First-principles data

GaAlN2 [R3m], +6.75% shear strain between [11-20] and [1-100]; GW (G0W0 from PBE); computed smallest valence-to-conduction band gap at the same k-point: 3.771 eV
rhombohedral InAlO3 [R32, rhombohedral], +1% biaxial strain in the (0001) plane, other dimensions held; PBE; computed smallest valence-to-conduction band gap at the same k-point: 2.669 eV
cubic Y2Mn2O7 [Fd-3m, cubic], -1.5% biaxial strain in the (001) plane; PBEsol; volumetric mass density: 5.651 g/cm3; average nearest-neighbor distance: 1.955 angstrom; shortest bond length from Y to its first coordination sphere: 2.121 angstrom; longest center-to-vertex distance in the Y coordination polyhedron: 2.121 angstrom; out-of-plane strain normal to (001): 1.193 %
cubic Sc3BPb [Pm-3m, cubic]; PET-MAD-S 1.6 (machine-learned potential); lowest zone-center optical phonon frequency (negative if imaginary): 110.2 cm⁻¹
CoCuSn2 [P-6m2], -3% uniaxial strain along [11-20]; PET-MAD-S 1.6 (machine-learned potential); volume per atom: 17.5 Å³ per atom
monoclinic TaZrSe4 [P2/m, monoclinic]; AM05 (remark: doubtful: it includes the strain energy of another functional's geometry); formation enthalpy: -1.04 eV per atom
h-boron nitride [P63/mmc, hexagonal], -0.8% uniaxial strain along [1-100]; SCAN (remark: doubtful); mh* (harmonic average over directions): 1.183 m0
monoclinic SnCdSi2O6 [C2/c, monoclinic]; r2SCAN; formation enthalpy: -2.33 eV per atom
RhCo [Pm-3m]; LDA; DOS near EF (about ±0.2 eV): 1.966 states/eV per atom; ⟨vF⟩: 2.515 10⁵ m/s; spin polarization near the Fermi level: -50.53 %; highest spin magnetic moment among all atomic sites: 1.988 μB
rhombohedral Bi2RuFeO6 [R3, rhombohedral], +3.6% uniaxial strain along [0001]; r2SCAN; magnetic moment: 0.48 μ_B/atom
BaB6 [Pm-3m]; PBEsol; polycrystalline longitudinal sound velocity: 8.658 km/s; vt (polycrystal): 5.520 km/s; elastic Debye temperature θD: 814.8 K [measured: Debye temperature 824 K]
rhombohedral Si2C3 [R3m, rhombohedral], at 12 GPa; r2SCAN; DOS near EF (about ±0.2 eV): 0.047 states/eV per atom
hexagonal MoReTe4 [P-6m2, hexagonal]; LDA; DOS near EF (about ±0.2 eV): 0.647 states/eV per atom; highest spin magnetic moment among all atomic sites: 0.004 μB
Cr2PbGeI2, freestanding sheet; PBE; unit-cell parameter a: 4.107 angstrom; average nearest-neighbor distance: 2.789 angstrom; height difference Δz between the highest and lowest atoms: 7.905 angstrom; shortest bond length from I to its first coordination sphere: 2.813 angstrom; longest center-to-vertex distance in the I coordination polyhedron: 2.868 angstrom
Pb3GeSSe2Te, freestanding sheet, +1.5% uniaxial strain along a shortest lattice vector; HSEsol (remark: doubtful); E_vac − E_VBM: 4.98 eV
Ta2NbCo9 [P4/mmm], +0.75% uniaxial strain along [110]; PBE; mean lateral strain ε_lat: -0.186 %
monoclinic HfZrS2TeSe [Pm, monoclinic]; PBE+D3(BJ); shortest bond length from S to its first coordination sphere: 2.510 angstrom; longest center-to-vertex distance in the S coordination polyhedron: 2.568 angstrom
orthorhombic barium disilicide (BaSi2) [Pnma, orthorhombic]; PBEsol; unit-cell parameter a: 8.873 angstrom; b-axis length: 6.652 angstrom; lattice parameter c: 11.40 angstrom; volumetric mass density: 3.820 g/cm3; average nearest-neighbor distance: 2.722 angstrom [measured: a = 8.92, b = 6.75, c = 11.57 Å (diffraction, on the paper's own axes), density 3.68 g/cm³ (orthorhombic BaSi2 type)]
tetragonal Sn2CGe [P-4m2, tetragonal]; PBEsol; volumetric mass density: 6.175 g/cm3; average nearest-neighbor distance: 2.351 angstrom; unit-cell parameter a: 3.907 angstrom; lattice parameter c: 5.674 angstrom; average Sn-site bond length (2 nearest neighbors): 2.279 angstrom
tetragonal Si2Bi2O [I4/mmm, tetragonal]; MACE-MPA-0 (machine-learned potential); volume per atom: 32.2 Å³ per atom
rhombohedral ScIn2GaO6 [R3, rhombohedral], -3.6% biaxial strain in the (0001) plane; HSE06; computed E_gap: 3.96 eV
monoclinic GaAlO3 [Cm, monoclinic], -1% biaxial strain in the (001) plane; mBJ; computed smallest valence-to-conduction band gap at the same k-point: 5.238 eV [measured: GaAlO3 (alloy, R-3c): band gap 6.45 eV (film, XPS energy-loss onset)]
TaPBr [P-6m2]; PBE (remark: doubtful); DOS near EF (about ±0.2 eV): 0.295 states/eV per atom
tetragonal GaBN2 [P-4m2, tetragonal]; PET-OMAD-S (machine-learned potential); C44: 194.9 GPa; Poisson's ratio νH in the Hill approximation: 0.231; empirically estimated Vickers hardness: 25.50 GPa; polycrystalline longitudinal sound velocity: 9.459 km/s; vt (polycrystal): 5.597 km/s; elastic Debye temperature θD: 909.5 K
gamma′-Fe4C, +1.6% uniaxial strain along [110]; PBE; magnetic moment: 1.63 μ_B/atom
monoclinic ordered CdS0.5Se0.5 [Cm, monoclinic]; Stillinger-Weber (force field); relative energy vs. the Cm ordering with 44% heteroatomic pairs: 0.699 meV atom⁻¹
tetragonal calcium lanthanum sulfide (CaLa2S4) [I-42d, tetragonal]; PBEsol; effective mass of electrons: 0.54 m0
monoclinic ScNb3 [P2/m, monoclinic], -3% uniaxial strain along [100], other dimensions held; PBEsol; average nearest-neighbor distance: 2.760 angstrom; shortest bond length from Nb to its first coordination sphere: 2.760 angstrom; longest center-to-vertex distance in the Nb coordination polyhedron: 3.502 angstrom
tetragonal TiCo2Al [P4/mmm, tetragonal]; RPBE; volume per atom: 12.8 Å³ per atom
monoclinic ordered Ga0.5Al0.5Sb [Cm, monoclinic], +3.6% uniaxial strain along [100], other dimensions held; HSE06@PBE; computed smallest valence-to-conduction band gap at the same k-point: 0.966 eV
Ba2TiZrO6 [P4/mmm], +2% uniaxial strain along [100]; LAK; computed smallest valence-to-conduction band gap at the same k-point: 2.892 eV
SnSi3S8 [C2]; PBE; computed E_gap: 2.26 eV